First-principles data

ZnPt2In (Pmm2) by rMS-RPBEl -> volume 16.0 Å³ per atom
La2GaAl2Ge (P-6m2, hexagonal), +1% biaxial strain in the (0001) plane by WC -> volume 23.7 Å³ per atom
Nb4GeSiN2 (P-6m2, hexagonal) by PBEsol -> lowest optical phonon at the zone centre (negative if imaginary) 102.5 cm⁻¹, resistivity from phonons at 300 K (in the basal plane) 29.49 μΩ cm, resistivity from phonons at 300 K (along c) 26.44 μΩ cm, electron-phonon coupling constant λ 0.715, electrons' mean free path at 300 K 4.344 nm
Sc2ZrIn (P4/mmm) by HSE06 -> volume 23.2 Å³ per atom
InGaV2O8 (C2/m) by HLE16 -> electron effective mass 3.42 electron masses
Rb2InBiI6 (R-3, rhombohedral) by r2SCAN (remark: without LO-TO splitting) -> highest zone-center phonon 110 cm⁻¹
In6P3SbAs2 (Cm) by r2SCAN -> formation energy -0.33 eV per atom
CdSnPAs (I212121, orthorhombic) by PET-MAD-S 1.6+D3(BJ) (machine-learned potential) -> formation energy -0.18 eV per atom
SrPtO3 (Cmcm, orthorhombic) by MACE-MPA-0 (machine-learned potential) -> volume 12.8 Å³ per atom
LaIrIn3 (I4mm) by HSE06 -> volume 24.4 Å³ per atom
MgBeGeSiAs4 (I-4) by LDA -> electron effective mass 0.32 electron masses
Ti2C (Pnnm), on the lattice of Sc2C by optB86b-vdW -> density of states within about 0.2 eV of the Fermi level 0.928 states/eV per atom
CaAg2Ge (R-3m, rhombohedral) by LDA -> formation energy -0.23 eV per atom
BaMgAg2Ga (Imm2, orthorhombic) by PBEsol -> volume 23.8 Å³ per atom
Ti4MoAl (P4/mmm) by HSE06 -> volume 16.3 Å³ per atom
B11 TiAu by PBEsol -> lattice constant a 3.305 Å, lattice constant c 6.014 Å, density 12.38 g/cm³, mean distance to the nearest neighbour 2.702 Å; vs observed: a = 3.335, c = 6.028 Å